## GaK3H6 [Fm-3m]
evGW0@PBEsol results
calculated band-gap energy: 3.84 eV

## Pt2CuIn4 [R-3m], (11-20) surface, 8.6 Å film
hybrid DFT (HSE06) results
calculated band-gap energy: 0.00 eV

## (010)-oriented Ag3BrI2 surface [Imm2], 13.5 Å film
DFT (PBEsol) results
calculated band-gap energy: 1.49 eV

## Mg2Zn2Se3Te [Cm]
HISS results
calculated band-gap energy: 2.79 eV

## Ga2In2Se5Te [Cm]
HSE06+D3(BJ) results
calculated band-gap energy: 0.92 eV

## SiTe [P-3m1], sheet, 4 layers
hybrid DFT (HSE06) results
calculated band-gap energy: 0.00 eV
experiment: bulk SiTe (amorphous): optical gap = 1.24 eV (mobility edge to mobility edge transition, pump-probe reflectivity)

## Heusler NbCo2Al [Fm-3m], (110) surface, 8.3 Å film
PBEsol+DMFT results
calculated band-gap energy: 0.00 eV

## Zn2CdMg2Se5 [R3m]
HISS results
calculated band-gap energy: 2.57 eV

## IrMn2, film with its surfaces parallel to the (010) planes, about 7 Å thick
hybrid DFT (HSE06) results
remark: not the ground state
calculated band-gap energy: 0.00 eV

## Sr2ScO3F [P4/nmm]
DFT (PBEsol) results
calculated band-gap energy: 3.74 eV
experiment: Sr2ScO3F (K2MgF4-type layered perovskite, I4/mmm): band gap = 5.38 eV (powder, diffuse reflectance spectroscopy)

## Ga2Hg3ZnV2 [Fmmm]
hybrid DFT (HSE06) results
calculated band-gap energy: 0.00 eV

## barium zirconate (BaZrO3) [I4/mcm]
DD-RSH-CAM results
calculated band-gap energy: 5.78 eV
experiment: BaZrO3 (cubic perovskite, Pm-3m): band gap = 4.74 eV (UV-visible transmittance)

## InTl4I5, film with its surfaces parallel to the (010) planes, about 10 Å thick, with Ag for the outermost In
DFT (PBEsol) results
calculated band-gap energy: 1.89 eV

## NbSnS2Se2 [C2/m], sheet, 1 layer
rev-vdW-DF2 results
calculated band-gap energy: 0.00 eV

## (11-20)-oriented TlKO2 surface [R-3m], 5.2 Å film
LAK results
calculated band-gap energy: 1.90 eV

## MoV8 [I4/mmm]
HLE17 results
calculated band-gap energy: 0.00 eV